First-principles data

ZnHgCd2S4 (R3m), +2% strain applied along the [1-100] axis by r2SCAN meta-GGA => calculated E_g 0.93 eV
Ga3InP2Sb2 (R3m) by HISS+SOC (remark: doubtful: so small a gap may close between the k-points) => calculated E_g 0.08 eV
rubidium bisulfide (Cmcm), (001)-plane biaxial strain: +2% by HSE06 hybrid DFT => calculated E_g 4.18 eV
MgTiCuIn (P4mm) by HSE06 hybrid DFT => calculated E_g 0.00 eV
ZrCdGeO5 (C2/c) by DFT-LDA => calculated E_g 2.61 eV
trigonal barium silicide, (10-10)-plane biaxial strain: -0.75% by HSE06 hybrid DFT => calculated E_g 0.00 eV [expt.: unstrained BaSi2 (phase not stated): band gap 1.3 eV (approximate value)]
MgH4O2Br2 (C2/m) by DFT-LDA => calculated E_g 4.10 eV
aluminium monotelluride (Fm-3m) by rVV10 => calculated E_g 0.00 eV
SnCdTe2 (P3m1), -1.5% biaxial strain in the (0001) plane by HSEsol => calculated E_g 0.40 eV
Heusler SnPd2Lu by optPBE-vdW => calculated E_g 0.00 eV [expt.: band gap 0 eV (a metal, no gap)]
BiAcRb2S4 (P2/m), external pressure of 4 GPa by HSE06 hybrid DFT => calculated E_g 2.67 eV
Cs3TeO4F (P-43m) by DD-RSH-CAM => calculated E_g 8.23 eV
Al2GaP2Sb (I-4m2), external pressure of 2 GPa by HSE06 hybrid DFT => calculated E_g 1.57 eV
Al2CaB2O7 (R32), external pressure of 4 GPa by HSEsol => calculated E_g 6.55 eV
AgPd6Pt (Fm-3m) by DFT-LDA => calculated E_g 0.00 eV
ordered Ga0.5Al0.5N (R3m), (10-10)-plane biaxial strain: +2% by DFT (PBEsol) => calculated E_g 2.17 eV
CuAgSrSi2 (F222) by HSE06 hybrid DFT => calculated E_g 0.00 eV
Cu2AgMg3 (P4/mmm) by HSE06 hybrid DFT => calculated E_g 0.00 eV
Al3InP2Sb2 (Amm2) by HSE06 hybrid DFT => calculated E_g 0.86 eV
Sr2ZnAsSb (P21/m) by GW (G₀W₀@r2SCAN) => calculated E_g 1.08 eV
zinc telluride (F-43m), (111)-plane biaxial strain: +1.5% by DSH => calculated E_g 2.24 eV [expt.: unstrained ZnTe (zincblende, F-43m): band gap 2.28 eV (300 K)]
ordered Sn0.5Si0.5O2 (Cmmm) by DD-r2SCANH => calculated E_g 5.36 eV
VTi3Ta2C3 (P3m1) by r2SCAN meta-GGA => calculated E_g 0.00 eV
Pd3Te2 (R32) by HSE06 hybrid DFT => calculated E_g 0.00 eV